DFT results

SrHOI [P63mc], -3% biaxial strain in the (0001) plane
functional: HSE06 hybrid DFT
calculated smallest direct gap: 4.453 eV

PtRhB2 [I-4m2]
functional: DFT (PBEsol)
remark: without LO-TO splitting
highest zone-center phonon frequency: 791 cm⁻¹

tetragonal zircon BVO
functional: DFT (PBEsol)
bulk modulus: 122 GPa
observed: BiVO4 (C2/c): bulk modulus = 150 GPa

orthorhombic intermetallic NbCu [Cmcm, No. 63]
functional: DFT (PBEsol)
lowest optical phonon at the zone centre (negative if imaginary): 101.4 cm⁻¹
electron-phonon coupling constant λ: 0.697
electrons' mean free path at 300 K: 3.523 nm

trigonal RaPbTeO6 [P312, No. 149]
functional: r2SCAN meta-GGA
volume: 17.3 Å³ per atom

trigonal strontium calcium telluride Sr2CaTe3 [P-3m1, No. 164]
functional: SCAN
volume: 35.9 Å³ per atom

monoclinic Sc6In3PN2 [C2/m, No. 12]
functional: vdW-DF2
calculated band gap: 0.00 eV

monoclinic calcium vanadium oxide Ca3VO4 [P2/c, No. 13]
functional: HSE06 hybrid DFT
calculated smallest direct gap: 3.334 eV
largest spin moment on one atom: 2.426 μB

CsKLa2O4 [P-6m2]
functional: DFT (PBEsol)
long-wavelength refractive index (mean over directions): 1.998
birefringence (extraordinary less ordinary index): -0.151

BaSrAg2Sb2 [P-3m1]
functional: PET-OMAD-S (machine-learned potential)
volume: 28.8 Å³ per atom

tetragonal intermetallic Y2Zr4Pt5Rh [I4/mmm, No. 139]
functional: PET-MAD-S 1.6 (machine-learned potential)
shear modulus (Hill average): 25.84 GPa
Young's modulus (Hill average): 72.38 GPa
highest zone-centre vibration of the computed cell: 188.1 cm⁻¹
Poisson's ratio (Hill average): 0.400
longitudinal speed of sound in a polycrystal: 3.683 km/s
transverse speed of sound in a polycrystal: 1.502 km/s

monoclinic bismuth aluminum oxide BiAlO3 [Cm, No. 8], on the lattice of BiGaO3
functional: r2SCANh+SOC
calculated smallest direct gap: 3.717 eV

VPd7 [I4/mmm], +2% uniaxial strain along [110], other dimensions held
functional: optB88-vdW
calculated band gap: 0.00 eV

10H-ZnS [P63mc]
functional: DFT (PBEsol)
remark: without LO-TO splitting
highest zone-center phonon frequency: 339 cm⁻¹
observed: ZnS (F-43m): highest zone-centre phonon = 277.5 cm⁻¹ (16 K, Raman scattering)

B11 TiAu [P4/nmm, No. 129], +1.6% uniaxial strain along [001]
functional: DFT (PBEsol)
density of states within about 0.2 eV of the Fermi level: 0.520 states/eV per atom
mean Fermi velocity: 4.297 10⁵ m/s
energy relative to the unstrained cell: 1.662 meV/atom
uniaxial stress, positive in tension: 1.934 GPa

orthorhombic CuGaSeTe [I212121, No. 24], +1.6% biaxial strain in the (100) plane
functional: PET-OMat-S+D3(BJ) (machine-learned potential)
energy relative to the unstrained cell: 2.352 meV/atom
mean in-plane stress, positive in tension: 0.984 GPa